Crystal  Space group  System  Functional  Remark  Result  observed
scandium gallium nitride Sc5GaN6  P4/mmm, No. 123  -  PET-OMat-S+D3(BJ) (machine-learned potential)  without LO-TO splitting  highest Γ-point phonon frequency 698 1/cm  -
zinc-blende CdSe  F-43m  -  DFT (r2SCAN)  -  harmonic mean of the directional hole effective masses 0.228 m0; temperature of fusion (T_fus) 1351 K  CdSe (P63mc): hole mass 0.6 m_e; CdSe (hexagonal, P63mc): melting point 1258 °C, or 1531 K
aluminum orthophosphate (AlPO4)  P21, No. 4  +3% biaxial strain in the (010) plane  HSE06@PBE  -  theoretical minimum direct energy gap 7.151 eV  -
thorium ruthenium germanide ThRu2Ge2  I4/mmm, No. 139  +1.6% uniaxial strain along [110], other dimensions held  DFT (r2SCAN)  -  density of electronic states g(E) within roughly 0.2 eV on either side of the Fermi level 0.436 states/eV per atom; strain energy per atom 4.300 meV atom⁻¹; applied uniaxial stress (σ > 0 for tension) 4.667 GPa  -
indium monotelluride (InTe)  P63/mmc, No. 194  -  HSE03  -  theoretical band gap 0.0 eV  InTe (tetragonal TlSe-type, I4/mcm): band gap 0.4 eV (77 K, scanning tunnelling spectroscopy)
Sr2PdTeO6  I4/m, No. 87  -  DFT-PBEsol  -  harmonic mean of the directional hole effective masses 1.269 m0  -
cesium mercury bromide CsHgBr3  Pm-3m, No. 221  at 0.5 GPa  PET-OMat-S (machine-learned potential)  -  V/N 36 Å^3/atom  CsHgBr3 (Pm-3m) at ambient pressure: volume 38.42 Å³/atom (diffraction)
Cd2WGeO6  R3, No. 146  -  DFT-PBE  -  formation energy -1.5 eV atom⁻¹  -
In2AsP  P3m1, No. 156  -1% biaxial strain in the (0001) plane  DFT (LDA)  -  theoretical band gap 0.0 eV  -
tin hafnium oxide SnHfO4  I41md, No. 109  -  SevenNet-0 (machine-learned potential)  -  formation energy -2.6 eV atom⁻¹  -
thallium niobium selenide Tl3NbSe4  I-43m, No. 217  -2% biaxial strain in the (110) plane  SevenNet-0 (machine-learned potential)  -  strain energy per atom 0.591 meV atom⁻¹; mean in-plane normal stress in the tension-positive convention -0.176 GPa  -
lithium lanthanum titanium oxide LiLaTi2O6  I-42m, No. 121  at 9 GPa  DFT (r2SCAN)  doubtful  electron effective mass m* 0.80 m0  -
Ag2GeS3  Cc  -  DFT-PBEsol  -  average distance from the Ag site to its 4 nearest neighbors 2.500 Å  -
magnesium cadmium mercury telluride Mg2CdHgTe4  Cm, No. 8  +1.5% biaxial strain in the (001) plane, other dimensions held  DFT-PBEsol  -  theoretical band gap 0.8 eV  -
InN  F-43m  -4.5% biaxial strain in the (001) plane, other dimensions held  DFT (r2SCAN)  -  strain energy per atom 66.47 meV atom⁻¹; mean in-plane normal stress in the tension-positive convention -16.28 GPa  -
barium cobalt manganese oxide BaCoMn2O6  C2/m, No. 12  -  PBE+U  -  V/N 12 Å^3/atom  -
tin tetrafluoride (SnF4)  I4/mmm, No. 139  +0.8% biaxial strain in the (001) plane  r²SCAN+D3(BJ)  -  V/N 13 Å^3/atom  unstrained SnF4 (I4/mmm): volume 13.01 Å³/atom (diffraction)
zirconium titanium vanadium carbide Zr2TiVC4  Pmmm, No. 47  +3% uniaxial strain along [100]  DFT-PBE  -  theoretical band gap 0.0 eV  -
AgBP2S6  -  sheet, +1.5% biaxial strain in its plane  DFT-PBE  -  electron effective mass m* 0.66 m0  -
Sb2SeTe2  C2/m, No. 12  +1% biaxial strain in the (001) plane  PET-OMAD-S+D3(BJ) (machine-learned potential)  -  V/N 28 Å^3/atom  unstrained Sb2SeTe2 (R-3m): volume 30.32 Å³/atom (302 K, diffraction)
MoNbS4  Cmmm  -  PET-OMat-S (machine-learned potential)  without LO-TO splitting  highest Γ-point phonon frequency 441 1/cm  -
Cd4Se2STe  Pmm2, No. 25  -3% uniaxial strain along [100]  DFT-PBE  -  V/N 30 Å^3/atom  -
vanadyl arsenate (VAsO5)  P21/c, No. 14  -  DFT (r2SCAN)  -  maximum spin magnetic moment on a single atom 0.000 Bohr magnetons  -
manganese zinc sulfide Mn2ZnS3  C2/c, No. 15  -  DFT (r2SCAN)  not the ground state  density of electronic states g(E) within roughly 0.4 eV on either side of the Fermi level 0.166 states/eV per atom; spin polarization P close to the Fermi level 12.11 %; maximum spin magnetic moment on a single atom 4.288 Bohr magnetons  -